First-principles data

MgCo3O4 in No. 8 was studied in SevenNet-0 (machine-learned potential), where its B_0 equals 112 GPa. Within PBE, LiZnAlF6 in P-31c is found to have a formation energy from the elements of -3.00 eV per atom. Within HSE06, B3 BeTe is found to have a calculated minimum vertical band gap of 4.485 eV. Experiment gives BeTe (F-43m) a smallest direct gap of 4.2 eV. Within GFN1-xTB (tight binding), InGaAl3As5 in R3m (+1.5% biaxial strain in the (0001) plane, other dimensions held) is found to have an energy difference ΔE with respect to the unstrained lattice of 4.386 meV atom⁻¹ and a mean biaxial stress (tension positive) of 1.986 GPa. Within r²SCAN, cubic ScPb2TaO6 in No. 225 is found to have a mean atomic volume of 13.5 Å3/atom. trigonal Ge2Sb2Te5 (-1.6% biaxial strain in the (0001) plane) was studied in rVV10, where its calculated minimum vertical band gap equals 0.431 eV. In experiments on unstrained Ge2Sb2Te5 (hexagonal, P-3m1), the optical gap is 0.5 eV. layered perovskite Li2SrTa2O7 in No. 139 (+1.2% biaxial strain in the (001) plane) was studied in AM05, where its calculated E_g equals 2.10 eV. In experiments on unstrained Li2SrTa2O7 (I4/mmm), the band gap is 3.9 eV (powder, diffuse reflectance). Within r²SCAN, beta-Fe2PO5 in I41/amd (at 2.5 GPa) is found to have a near-Fermi-level density of states (DOS, window half-width ≈ 0.4 eV) of 0.137 states/eV per atom and a largest on-site spin moment of 3.895 μ_B. Experiment gives Fe2PO5 (Pnma) at ambient pressure an ordered moment of 4.22 μB (for Fe, the larger of two iron sites, at 12.1 K). Ag2H6SeSO10 in No. 1 was studied in PBE0@PBE, where its calculated E_g equals 4.41 eV. Within SCAN, Li2Pt in No. 194 is found to have a calculated E_g of 0.00 eV. ScGaSb2 in No. 166 was studied in PBE, where its near-Fermi-level density of states (DOS, window half-width ≈ 0.2 eV) equals 0.617 states/eV per atom and its mean Fermi speed equals 5.947 10⁵ m/s. Within PET-OMAD-S (machine-learned potential), Sb2Se in No. 129 (remark: doubtful: it includes the strain energy of another functional's geometry) is found to have a formation energy from the elements of 0.09 eV per atom. wurtzite InP was studied in AM05, where its B_0 equals 64 GPa. In the lab, InP (F-43m) shows a bulk modulus of 72.5 GPa. Within PBEsol, B2NP in No. 160 (remark: without LO-TO splitting) is found to have a highest-frequency Γ mode without LO–TO splitting of 986 cm^-1. YScSi2O7 in C2 (+3% biaxial strain in the (010) plane) was studied in PBEsol, where its distance from yttrium to the furthest atom in its first coordination sphere equals 2.455 Å and its strain perpendicular to the (010) plane equals -2.991 %. Within PBEsol, CoAuIn2 in No. 65 (remark: doubtful: it includes the strain energy of another functional's geometry) is found to have a formation energy from the elements of 0.00 eV per atom. Within r2SCANh, InSc2BN4 in No. 8 (+0.75% biaxial strain in the (010) plane) is found to have a calculated minimum vertical band gap of 1.771 eV. MnGeO3 in No. 161 (at 10 GPa) was studied in mBJ (remark: not the ground state), where its largest on-site spin moment equals 4.531 μ_B. When MnGeO3 (orthopyroxene (enstatite type), Pbca) at ambient pressure is measured, the ordered moment is 4.27 μB (for Mn, 1.1 K, second Mn sublattice, neutron diffraction). monoclinic CsH2PO4 in No. 11 (+1.12% shear strain between [001] and [010]) was studied in PBEsol (remark: doubtful), where its hole effective mass m_h* harmonically averaged over directions equals 5.418 m₀. Within PBEsol, ZrTiAs2 in P3m1 (P3m1 order with 23% unlike pairs) is found to have a near-Fermi-level density of states (DOS, window half-width ≈ 0.4 eV) of 0.429 states/eV per atom and an energy relative to the P-6m2 ordering with 27% unlike pairs of 2.158 meV atom⁻¹. CsMgBr3 in No. 194 was studied in PBEsol, where its CBM effective mass equals 0.30 m₀. Within LDA, TiSSe in R3m (on the lattice of MoSSe) is found to have a near-Fermi-level density of states (DOS, window half-width ≈ 0.2 eV) of 0.477 states/eV per atom and a mean Fermi speed of 2.153 10⁵ m/s. Within LAK, InBNAs in No. 156 (on the lattice of GaBNAs) is found to have a calculated E_g of 0.00 eV. Within PET-OMAD-S (machine-learned potential), Tl4PbTe3 in No. 140 is found to have a formation energy from the elements of -0.29 eV per atom.